compound & space group & case & measured & functional & remark & result \\
\hline
AgLiTa2O6 & Cmmm & - & - & DFT (PBEsol) & - & theoretical direct band gap 1.618 eV \\
AgAuNi₂F₇ & Imma & - & - & r2SCAN meta-GGA & - & net spin moment 0.03 μ_B/atom \\
Nb2TiN3 & I4/mmm & on the lattice of Hf2TiN3 & - & DFT (PBEsol) & - & theoretical band-gap energy 0.00 eV \\
Sb₂S₃ & - & nanosheet, +1% in-plane biaxial strain & - & HSE06 hybrid DFT & - & electron affinity 4.58 eV \\
MgGeO2 & Cmc21 & - & - & DFT (PBE) & - & average electron effective mass 0.41 m₀ \\
NbTaK₂O₆ & Fm3̄m & - & KTa0.5Nb0.5O3 (alloy): band gap = 3.6 eV & GW (G0W0 from PBEsol) & - & theoretical band-gap energy 2.74 eV \\
SnGeSi₄N₈ & Pm & +1.6% isotropic strain within the (001) plane & - & DFT (PBE) & - & first-shell Sn bond distance (max.) 2.041 Å; strain perpendicular to the (001) plane -1.177 % \\
SiC & P6₃/mmc & - & - & revPBE & doubtful: it includes the strain energy of another functional's geometry & energy per atom referenced to the R3m structure 799.7 meV atom⁻¹ \\
TaMoSe₄ & - & nanosheet & - & PW91 & - & density of states within about 0.2 eV of the Fermi energy 0.580 states/eV per atom \\
MgCu & Pm3̄m & under +2.25% shear between [001] and [110] & - & AM05 & without LO-TO splitting & highest Γ-point phonon frequency 255 cm^-1 \\
zinc-blende SiGe & - & under +5.4% shear between [110] and [001] & Si0.5Ge0.5 (diamond-type random alloy, Fd-3m): highest zone-centre phonon = 490 cm⁻¹ (film, 300 K, Raman scattering) & r2SCAN meta-GGA & without LO-TO splitting & highest Γ-point phonon frequency 425 cm^-1 \\
CuSnO₂ & P4mm & - & - & DFT-LDA & - & density of states within about 0.2 eV of the Fermi energy 0.367 states/eV per atom; mean Fermi velocity ⟨vF⟩ 3.707 10⁵ m/s \\
GaAgOSe & R3m & - & - & MACE-MPA-0 (machine-learned potential) & - & atomic volume 15.8 Å³ per atom \\
Ga₂In₃As₂Sb₃ & Cm & -1.5% uniaxial strain parallel to [100] & - & SevenNet-l3i5 (machine-learned potential) & - & strain energy per atom 1.136 meV atom⁻¹; longitudinal stress in uniaxial tension (+) or compression (−) -0.778 GPa \\
GeSiC2 & P63mc & - & - & DFT (PBE) & - & atomic volume 11.3 Å³ per atom \\
Mg₅S₃SeTe & Imm2 & - & - & r2SCAN meta-GGA & - & average electron effective mass 0.28 m₀ \\
Zr₂HfN₃ & P3̄m1 & - & - & LAK & - & formation energy -1.83 eV atom⁻¹ \\
WTi & Cmmm & - & - & PET-OMat-S (machine-learned potential) & - & lowest zone-center optical phonon frequency (negative if imaginary) 142.9 cm^-1 \\
Si₈C₅Ge₃ & Pm & at p = 20 GPa & - & DFT (PBEsol) & - & theoretical band-gap energy 0.00 eV \\
GaAl5P3As3 & P3m1 & +2% biaxial strain in the (0001) plane & - & r2SCAN meta-GGA & without LO-TO splitting & highest Γ-point phonon frequency 458 cm^-1 \\
alpha-Ti & P6₃/mmc & under +3.6% shear between [0001] and [11̄00] & - & r2SCAN meta-GGA & - & density of states within about 0.2 eV of the Fermi energy 0.925 states/eV per atom; mean Fermi velocity ⟨vF⟩ 3.062 10⁵ m/s; strain energy per atom 3.865 meV atom⁻¹; shear stress component 1.949 GPa \\
SnHfZr₂Te₈ & P2/m & - & - & DFT (PBE) & - & density of states within about 0.4 eV of the Fermi energy 0.416 states/eV per atom \\
antiperovskite AlSc₃C & Pm3̄m & - & - & WC & - & density of states within about 0.2 eV of the Fermi energy 0.226 states/eV per atom \\
TaLuO₄ & P4̄m2 & - & - & DFT (PBE) & - & theoretical direct band gap 2.704 eV \\
Nb₂Ta₂HfC₅ & P1 & P1-type ordering & - & PET-OMAD-S (machine-learned potential) & - & formation energy -0.76 eV atom⁻¹ \\
SnInCuO₄ & Pmc2₁ & at p = 2.5 GPa & - & DFT (PBEsol) & - & density of states within about 0.4 eV of the Fermi energy 0.193 states/eV per atom \\
Ca₂Rb₂AsSb & P4mm & +1% isotropic strain within the (001) plane & - & DFT (PBEsol) & - & atomic volume 37.4 Å³ per atom \\
Al₅GaN₃As₃ & P3m1 & - & - & DFT (PBEsol) & - & atomic volume 15.9 Å³ per atom \\
corundum-type In2O3 & R-3c & -2.4% biaxial strain in the (0001) plane, other dimensions held & unstrained In2O3 (corundum (α), R-3c): optical gap = 3.7 eV & HSE06@PBE & - & theoretical band-gap energy 2.97 eV \\
cubic GeTe & - & - & GeTe (R3m): optical gap = 0.8 eV (crystalline, approximate absorption edge, probably Burstein-shifted above the true gap) & HSE06 hybrid DFT & - & theoretical band-gap energy 0.34 eV \\
ScInN2 & R-3m & - & - & DFT-LDA & - & atomic volume 11.6 Å³ per atom \\
NiFe₃B₄ & Imm2 & -3% strain along [001], no Poisson relaxation & - & MACE-MPA-0 (machine-learned potential) & - & strain energy per atom 10.57 meV atom⁻¹; longitudinal stress in uniaxial tension (+) or compression (−) -14.93 GPa \\